{"compound": "Hg₃SeS₃", "space_group": "P1̄, No. 2", "method": "r2SCAN+rVV10", "atomic volume [Å³/atom]": 25.1}
{"compound": "cesium zinc arsenide CsZn₄As₃", "space_group": "P4/mmm, No. 123", "method": "r2SCAN+rVV10", "atomic volume [Å³/atom]": 22.7, "experiment": "volume = 23.08 Å³/atom (200 K, diffraction)"}
{"compound": "Na2CoF4", "space_group": "Fd-3m", "method": "r2SCAN+U", "atomic volume [Å³/atom]": 13.1}
{"compound": "RbEuGdF6", "space_group": "P-6", "method": "PBE", "atomic volume [Å³/atom]": 15.4}
{"compound": "lithium magnesium aluminum fluoride LiMgAlF₆", "space_group": "P3̄1c, No. 163", "method": "r2SCAN", "atomic volume [Å³/atom]": 9.8}
{"compound": "OsReO4", "space_group": "Cmmm", "method": "r2SCAN", "atomic volume [Å³/atom]": 10.9}
{"compound": "Hg3TeI4", "space_group": "R3m", "method": "PBE", "atomic volume [Å³/atom]": 64.0}
{"compound": "sodium nickel aluminum oxide NaNiAlO₄", "space_group": "P2/m, No. 10", "method": "r2SCAN+rVV10", "atomic volume [Å³/atom]": 9.5}
{"compound": "strontium calcium titanium oxide SrCa₂Ti₂O₇", "space_group": "Cmc2₁, No. 36", "method": "r2SCAN", "atomic volume [Å³/atom]": 12.2}
{"compound": "intermetallic Mg₃Au", "space_group": "P6₃/mmc, No. 194", "method": "r2SCAN", "atomic volume [Å³/atom]": 20.0, "experiment": "volume = 19.72 Å³/atom (diffraction)"}
{"compound": "IrSBr5", "space_group": "P-1", "method": "r2SCAN+rVV10", "atomic volume [Å³/atom]": 29.2}
{"compound": "KMnNi3As3", "space_group": "Cmcm", "method": "r2SCAN+rVV10", "atomic volume [Å³/atom]": 16.6}
{"compound": "lithium silver oxide LiAgO", "space_group": "I4/mmm, No. 139", "method": "r2SCAN", "atomic volume [Å³/atom]": 13.2}
{"compound": "chromium phosphide CrP₂", "space_group": "C2/m, No. 12", "method": "r2SCAN", "atomic volume [Å³/atom]": 12.5}
{"compound": "cesium copper iodide CsCu₂I₃", "space_group": "Cmcm, No. 63", "method": "HSEsol", "atomic volume [Å³/atom]": 35.2, "experiment": "volume = 35.30 Å³/atom (diffraction)"}
{"compound": "CsSr2InCl6", "space_group": "R3", "method": "r2SCAN+rVV10", "atomic volume [Å³/atom]": 34.0}